WC gives cubic GeS (Fm-3m) (remark: doubtful: it includes the strain energy of another functional's geometry) a ΔH_f of -0.29 eV/atom. Experimentally, GeS (Pnma) has a formation enthalpy of -69 kJ/mol, or -0.358 eV/atom (298 K). DFT (PBEsol) predicts that PdNi₃Ge₂Si₂ (Pm) ([100] axis strained by -3%, remaining dimensions unchanged) has a DOS within ~0.2 eV of E_F of 0.303 states/eV per atom. WC predicts that NbVC₂ (R-3m) has a DOS within ~0.2 eV of E_F of 0.435 states/eV per atom and a mean carrier speed at the Fermi energy of 4.854 10⁵ m/s. PBE+D3(BJ) gives Mo₂SSe₃ (P-6m2) ((0001) in-plane biaxial strain of -0.5%) a lattice strain perpendicular to the (0001) planes of 0.194 %. DFT (LDA) gives low cristobalite (SiO₂) a mean atomic volume of 14.0 Å3/atom. In experiments on it, the volume is 14.35 Å³/atom (diffraction). GW (G0W0 from PBE) gives SnSiC₂ (P6₃mc) (+1.5% [11-20] uniaxial strain) a calculated band-gap energy of 2.05 eV. MACE-MPA-0 (machine-learned potential) gives NiCuIn₂ (P2/m) a bulk modulus K of 83 GPa. PET-MAD-S 1.6 (machine-learned potential) gives Mo₂Ga (P6₃/mmc) a ΔH_f of 0.12 eV/atom. DFT (r2SCAN) gives a sheet of TaTeSe (+1.6% uniaxial strain in its plane, at right angles to a shortest lattice vector) a cell length a of 3.566 Å, a b lattice parameter of 6.293 Å, an avg. NN distance r_NN of 2.666 Å, a vertical height h between the lowest and highest atoms of 3.797 Å, a d_min(Ta–first shell) of 2.594 Å and a longest Ta–X distance (X = first-shell neighbor) of 2.827 Å. PBE+U predicts that Li5Co2Fe5O12 (C2) has a cell length a of 5.204 Å, a b lattice parameter of 8.917 Å, a unit-cell edge length c of 9.848 Å and a ∠(a, c) of the conventional cell of 99.70 deg. GW (G0W0 from PBEsol) predicts that h-BN (P63/mmc) (-3% uniaxial strain along [11-20]) has a calculated lowest direct bandgap of 5.205 eV. Experiment gives BN (hexagonal layered, P63/mmc) a smallest direct gap of 6.36 eV (film, 300 K, photocurrent excitation spectroscopy). DFT (PBE) gives LiAgCl₂ (P3m1) a lowest zone-centre optic mode frequency (negative when imaginary) of 42.59 1/cm and a mean electronic dielectric constant ε_∞ of 3.028.